Calculated properties

formula; symmetry; case; method; remark; result; observed
WReS₃Te; P3m1, no. 156; -; PBE+D3(BJ); -; volume 18.6 Å³ per atom; -
GaB3SbAs3; Ima2; Cm order with 42% unlike pairs; DFT-HSE06; doubtful: it includes the strain energy of another functional's geometry; energy relative to the R3m order 9.284 meV/atom; -
Ge₃Sn₂C₃; P3m1, no. 156; +2.4% axial strain in the [0001] direction; rev-vdW-DF2; -; volume 16.8 Å³ per atom; -
Zr₂HfSiO₈; I4̄, no. 82; -; DFT-PBE; -; calculated smallest direct gap 4.174 eV; -
HfSnS₄; P3̄m1, no. 164; +0.8% axial strain in the [112̄0] direction; optB88-vdW; -; calculated band gap 1.05 eV; -
RuFeCd₂O₆; Cmcm, no. 63; -; PBE+U; -; energy of formation -1.27 eV per atom; -
PbSiCSn; R3m, no. 160; -; SCAN; -; "density of states within about 0.2 eV of the Fermi level 0.356 states/eV per atom; mean Fermi velocity 8.333 10⁵ m/s"; -
niobium phosphide; F4̄3m, no. 216; -; WC; -; calculated band gap 0.00 eV; NbP (non-centrosymmetric tetragonal, I41md): band gap 0 eV (metallic, no gap)
Ge₃SiO₈; C2/m, no. 12; -; HSE06@PBE; -; calculated smallest direct gap 4.288 eV; -
zinc-blende indium antimonide; -; -; DFT-PBE; -; volume 36.5 Å³ per atom; volume 33.85 Å³/atom (diffraction)
MoCrS₄; P6̄m2, no. 187; -; DFT-HSE06; -; calculated smallest direct gap 0.938 eV; -
W₃MoS₈; Pmm2, no. 25; -0.5% isotropic strain within the (010) plane; PBE+D3(BJ); -; volume 17.2 Å³ per atom; -
InGaSb₂; P3m1, no. 156; under biaxial strain of +2% in the (0001) plane, other dimensions fixed; DFT-PBEsol; -; "mean distance to the nearest neighbour 2.725 Å; shortest distance from In to its first shell of neighbours 2.804 Å; longest distance from In to its first shell of neighbours 2.837 Å"; -
RbLaZr2O6; Amm2; -; WC; -; calculated smallest direct gap 3.479 eV; -
EuCu9Zn2; P63/mmc; -; PBE+U; -; energy of formation -0.03 eV per atom; -
CsCl-type CuZr; -; +2% isotropic strain within the (111) plane; LDA+SOC; -; mean Fermi velocity 2.932 10⁵ m/s; -
Hg₄Se₃Te; P3m1, no. 156; -; Stillinger-Weber (force field); -; volume 29.5 Å³ per atom; -
BiVAs₂Cl₂; Pm, no. 6; -; DFT-PBE; -; net moment 0.31 μB per atom; -
SnGe₂N₄; Imma, no. 74; -0.75% isotropic strain within the (001) plane; PET-MAD-S 1.6 (machine-learned potential); -; volume 10.9 Å³ per atom; -
Cs₅RbI₆; P3̄m1, no. 164; -; SevenNet-0 (machine-learned potential); -; volume 58.4 Å³ per atom; -
Al₃GaSb₂As₂; Fmm2, no. 42; -; RPBE; -; hole mass (harmonic mean over directions) 0.129 m_e; -
MnFeCo₆; Fm3̄m, no. 225; -; DFT-PBE; -; volume 11.1 Å³ per atom; -
C40 vanadium disilicide; -; -3% isotropic strain within the (101̄0) plane; DFT-PBE; -; volume 12.2 Å³ per atom; unstrained VSi2 (P6422): volume 12.82 Å³/atom (diffraction)
Mg2Pb3S4Se; Imm2; +2% biaxial strain in the (001) plane; DFT-PBEsol; -; "hole mass (harmonic mean over directions) 0.410 m_e; energy relative to the unstrained cell 6.148 meV/atom; mean in-plane stress, positive in tension 2.117 GPa"; -